DFT results

Formula	Symmetry	System	observed	Functional	Remark	Result
AuCNO	No. 63	-	-	rev-vdW-DF2	-	formation energy from the elements 0.35 eV atom⁻¹
CaIn2O4	Cmcm	-	-	HSE06+BSE	-	n at 589 nm including e–h interaction 2.167
BaMg₃O₄	No. 221	-	-	r2SCAN meta-GGA	-	average electron effective mass 0.27 m_0
Sr4NiPtCu2P4	Imm2	+2% biaxial strain in the (001) plane	-	r2SCAN meta-GGA	-	softest optical mode frequency at q = 0 (negative if unstable) 71.88 1/cm
D03-ordered triiron aluminide	-	+2.4% isotropic strain within the (111) plane	unstrained Fe3Al (Fm-3m): ordered moment = 1.46 μB (for Fe, Fe II site, average)	DFT (PBEsol)	-	average DOS within approximately ±0.2 eV of the Fermi level 0.912 states/eV per atom; average vF 2.403 10⁵ m/s; spin polarization P close to the Fermi level -46.63 %; largest atomic spin magnetic moment 2.409 μB; energy relative to the unstrained structure 16.91 meV atom⁻¹; ⟨σ∥⟩ (tension positive) 9.761 GPa
GeLi₂PbS₄	No. 121	under uniaxial strain of -1.2% in the [001] direction	unstrained GeLi2PbS4 (I-42m): band gap = 2.41 eV	HSE06 hybrid DFT	-	calculated band gap Eg 3.08 eV
Al₂OS₇W₂	No. 44	-	-	r2SCAN meta-GGA	-	ω_max(Γ) of the simulation cell 817.0 1/cm
Se₄Te₂TiW₂	No. 156	-	-	PBEsol+DMFT	-	max. long-lived d moment (PM state) 0.226 μB; maximum short-time (τ = 0) d-shell moment 1.631 μB; quasiparticle mass renormalization 1.127
Au₄BP	No. 123	-	-	SevenNet-l3i5 (machine-learned potential)	without LO-TO splitting	highest Γ-point phonon frequency 379 1/cm
Ag₂HgSSe₃Si	No. 8	-	-	TPSS	-	calculated band gap Eg 0.23 eV
Nb₅Pt	No. 12	-	-	DFT (PBEsol)	-	calculated band gap Eg 0.00 eV
SeTe₂	No. 160	(0001)-plane biaxial strain: +2.4%, cell clamped out of plane	-	r2SCAN+D3(BJ)	-	energy relative to the unstrained structure 9.258 meV atom⁻¹; ⟨σ∥⟩ (tension positive) 1.946 GPa
1T-vanadium diselenide	-	under uniaxial strain of +2% in the [0001] direction	-	AM05+SOC	-	magnetic moment 0.20 μ_B/atom
AgGaO2	I-42d	+2.4% uniaxial strain along [110], other dimensions held	unstrained AgGaO2 (3-layer polytype, R-3m): band gap = 2.5 eV (powder, diffuse reflectance)	HSE06 hybrid DFT	-	calculated band gap Eg 1.65 eV
Br₃FHRb₅	No. 8	-	-	WC	doubtful: it includes the strain energy of another functional's geometry	formation energy from the elements -1.64 eV atom⁻¹
cadmium selenide	No. 160	-	CdSe (hexagonal, 6mm, P63mc): refractive index = 2.54 (at 1150 nm, uniaxial); CdSe (wurtzite, P63mc): electronic permittivity = 6.1 (directional average)	r2SCAN meta-GGA	doubtful	relative permittivity εr (electronic contribution, averaged over directions) 6.431; n∞ (orientational average) 2.536
C₄HfNbSi₂	No. 156	-0.75% isotropic strain within the (0001) plane	-	MACE-MPA-0 (machine-learned potential)	without LO-TO splitting	highest Γ-point phonon frequency 682 1/cm
Cs2GeF2Cl4	I4/mmm	+3% biaxial strain in the (001) plane, other dimensions held	-	HSE06+BSE	-	lowest direct exciton binding energy 1.946 eV; energy of the lowest optically active exciton 3.425 eV; n at 589 nm including e–h interaction 1.708
CuIn	No. 194	+3% [1-100] uniaxial strain, lateral dimensions fixed	-	DFT-LDA	-	softest optical mode frequency at q = 0 (negative if unstable) 103.8 1/cm
Ru₅Si₄Ti	No. 123	-	-	DFT (PBEsol)	-	formation energy from the elements -0.73 eV atom⁻¹
cubic cadmium sulphide	No. 216	(110)-plane biaxial strain: +1%, cell clamped out of plane	unstrained CdS (zincblende, F-43m): band gap = 2.4 eV (300 K, direct)	DD-PBE0	-	calculated min. direct gap 2.018 eV
Cd₂S₂Te₃Zn₃	No. 160	+0.8% isotropic strain within the (0001) plane	-	r2SCAN meta-GGA	-	energy relative to the unstrained structure 1.055 meV atom⁻¹; ⟨σ∥⟩ (tension positive) 0.761 GPa
NbO₂Sc₆Ta	No. 225	-	-	SevenNet-0 (machine-learned potential)	without LO-TO splitting	highest Γ-point phonon frequency 447 1/cm
CoFe₂NiPd₂	No. 99	-	-	DFT (PBEsol)	-	calculated band gap Eg 0.00 eV